First-principles data

We ran PBEsol on the (0001) surface of CsMo$_{3}$S$_{3}$ in P6$_{3}$/m (thickness t = 8.8 Å) and found that its surface energy σ is 0.99 J/m^2.
We ran HSE06 on the point defect Cl$_{\mathrm{F}}$ in HfVF$_{6}$ in Fm$\bar{3}$m (16.7% Cl-doped) and found that its mean distance between the dopant and its 2 nearest neighbours is 2.472 Å and its atomic volume change ΔΩ/Ω$_{0}$ is 2.774 %.
We ran SG4 on Sr$_{2}$ZnHgO$_{4}$ in P2/m and found that its mixing enthalpy with respect to R$\bar{3}$m SrZnO$_{2}$ and R$\bar{3}$m SrHgO$_{2}$ is 8.287 meV/atom.
When the (110) surface of FeCr$_{2}$Se$_{4}$ in C2/m (thickness t = 13.6 Å) is calculated with PBEsol, the magnetic moment is 1.01 μB/atom.
We ran MACE-MPA-0 (machine-learned potential) on the point defect Fe$_{\mathrm{Nb}}$ in A15 niobium-germanium in Pm$\bar{3}$n (1 out of 24) and found that its substitution energy E$_{sub}$ is 0.56 eV.
When Ta substituting for V (site 4 of 4) in HfV8Mo3 in P3m1 (1 in 24) is calculated with PBEsol, the DOS within ~0.4 eV of E$_{F}$ is 0.836 states/eV per atom.
We ran PBEsol on the (100) surface of Ti$_{2}$VSi$_{2}$ in P4/mbm (thickness t = 12.9 Å) and found that its mean nearest-neighbour (NN) spacing is 2.462 Å, its slab thickness between the outermost nuclei is 11.62 Å and its minimum atomic pair distance r$_{min}$ is 2.375 Å.
When the (100) surface of MgZn$_{2}$SSe$_{2}$ in Imm2 (thickness t = 9.9 Å) is calculated with HSE06, the calculated energy gap is 3.17 eV.
When the (010) surface of HfMnO4 in P2/c (10.3 Å film) is calculated with r2SCAN (remark: not the ground state), the E$_{vac}$ − E$_{CBM}$ is 6.20 eV.
When the (110) surface of TiNiCuAl in F$\bar{4}$3m (thickness t = 8.3 Å) is calculated with LDA, the E$_{vac}$ − E$_{F}$ is 4.53 eV.
We ran PBEsol+DMFT on the (101) surface of CsCo$_{2}$S$_{2}$ in I4/mmm (thickness t = 3.6 Å) and found that its largest local d moment surviving at long times in the paramagnet is 1.498 μ_B and its maximum equal-time d-shell moment is 1.780 μ_B.
We ran r²SCAN+rVV10 on Bi substituting for Te (site 3 of 7) in W3MoSeTe7 in P3m1 (1 in 21) (remark: doubtful: the moment doesn't fit the electron count, so bands are partly filled on this k-mesh) and found that its net spin magnetic moment per cell is 0.611 μ_B and its highest spin moment of any atom is 0.123 μ_B.
We ran PBEsol on a neutral Ni-on-Mn antisite in MnFePd3Ni3 in P4mm (32-atom cell, from the pure elements) and found that its defect formation enthalpy ΔH$_{f}$ is 0.81 eV.
When the (010) surface of BaCuBiSe$_{3}$ in P2$_{1}$/m (thickness t = 4.2 Å) is calculated with MACE-MPA-0+D3(BJ) (machine-learned potential), the surface energy σ is 0.57 J/m^2.
When the point defect P$_{\mathrm{Te}}$ in Y$_{2}$Se$_{2}$Te in Immm (1 out of 7) is calculated with evGW0@r²SCAN (remark: doubtful), the calculated max. energy gap near E$_{F}$ is 1.399 eV.
We ran PBEsol on the point defect O$_{\mathrm{F}}$ (site 1 of 3) in NiBiF$_{5}$ in C2/c (1 out of 20) (remark: not the ground state) and found that its net spin magnetic moment per cell is 9 μ_B and its highest spin moment of any atom is 1.797 μ_B.
We ran HSE06 on Cd substituting for Mn in YMn2O6 in P-31m (1 in 6) and found that its net spin magnetic moment per cell is 10 μ_B and its highest spin moment of any atom is 2.672 μ_B.
We ran PBEsol on the (11$\bar{2}$0) surface of In$_{4}$PSb$_{3}$ in R3m (thickness t = 6.7 Å) and found that its surface energy σ is 0.47 J/m^2.
We ran SevenNet-l3i5 (machine-learned potential) on the point defect Zn$_{\mathrm{Cd}}$ in a sheet of cadmium bromide (CdBr$_{2}$) (1 out of 12) and found that its substitution energy E$_{sub}$ is 0.22 eV.
We ran PBEsol on the (111) surface of L12 Fe$_{3}$Ge (thickness t = 8.3 Å) and found that its surface energy σ is 1.85 J/m^2.
When Cd substituting for Hg (3-fold site) in BaHgSe2 in Pmc21 (6.25% Cd) is calculated with HSE06, the calculated max. energy gap near E$_{F}$ is 1.638 eV and the calculated energy gap between occupied and unoccupied states is 1.638 eV. In the lab, undoped BaHgSe2 (Pmc21) shows a band gap of 1.56 eV (optical diffuse reflectance spectroscopy).
We ran r2SCAN on the point defect v$_{\mathrm{Os}}^{0}$ in NbOsSb in F$\bar{4}$3m (24-atom cell, μ$_{i}$ = μ$_{i}$(pure element)) and found that its defect formation enthalpy ΔH$_{f}$ is 3.52 eV.
When the point defect H$_{\mathrm{i}}^{0}$ in Mg$_{14}$YSn in P$\bar{6}$m2 (supercell size: 32 atoms) is calculated with WC, the DOS within ~0.4 eV of E$_{F}$ is 0.490 states/eV per atom.
We ran r2SCAN on TiNbGe in P4/nmm and found that its DOS within ~0.4 eV of E$_{F}$ is 0.643 states/eV per atom.
We ran r2SCAN on In$_{3}$Ga$_{2}$P$_{4}$Sb in R3m and found that its length of lattice vector a is 4.131 Å, its c is 51.18 Å, its density is 4.804 g/cc, its mean nearest-neighbour (NN) spacing is 2.481 Å and its minimum atomic pair distance r$_{min}$ is 2.371 Å.
We ran mBEEF on rhombohedral BiFeO3 in R3c and found that its highest spin moment of any atom is 3.977 μ_B. When BiFeO3 (R3c) is measured, the ordered moment is 3.7 μB (perovskite, for Fe, neutron diffraction).
We ran r2SCAN on a (110) surface slab of TaNiAl$_{2}$ (~8 Å thick, indexed on the ordered crystal's axes, outermost Al replaced by Ge) (remark: doubtful) and found that its DOS within ~0.2 eV of E$_{F}$ is 0.343 states/eV per atom.
We ran r2SCAN on the point defect Ge$_{\mathrm{Al}}$ (site 4 of 6) in RhCo$_{2}$Ni$_{3}$Al$_{6}$ in P4mm (1 out of 24) (remark: doubtful) and found that its net spin magnetic moment per cell is 4.559 μ_B.
We ran HSE06 on Zn$_{2}$SeTe in P3m1 and found that its calculated max. energy gap near E$_{F}$ is 1.462 eV and its calculated energy gap between occupied and unoccupied states is 1.462 eV. Experimentally, ZnSe0.5Te0.5 (alloy, F-43m) has a band gap of 2.3 eV.
When VIr$_{5}$ in Cmmm is calculated with MACE-MPA-0 (machine-learned potential), the Voigt–Reuss–Hill shear modulus is 210.8 GPa, the VRH Young's modulus is 532.4 GPa, the polycrystalline Poisson's ratio ν (Hill average) is 0.263, the polycrystalline P-wave velocity is 5.778 km/s, the polycrystalline shear wave velocity is 3.277 km/s and the θ$_{D}$ from elastic constants is 447.3 K.
When the point defect v$_{\mathrm{O}}^{0}$ (next to 1 Nb and 2 Ni) in NiNbO$_{4}$ in I4$_{1}$md (36-atom cell, μ$_{i}$ = μ$_{i}$(pure element)) is calculated with HSE06 (remark: doubtful: it includes the strain energy of another functional's geometry), the defect formation enthalpy ΔH$_{f}$ is 0.25 eV.
We ran r2SCAN on the point defect Va$_{\mathrm{O}}^{0}$ (site 3 of 3) in Hf$_{3}$VO$_{8}$ in C2/m (supercell size: 36 atoms) and found that its average outward breathing displacement of the defect's nearest neighbours is 0.260 Å and its maximum host-atom displacement is 0.360 Å.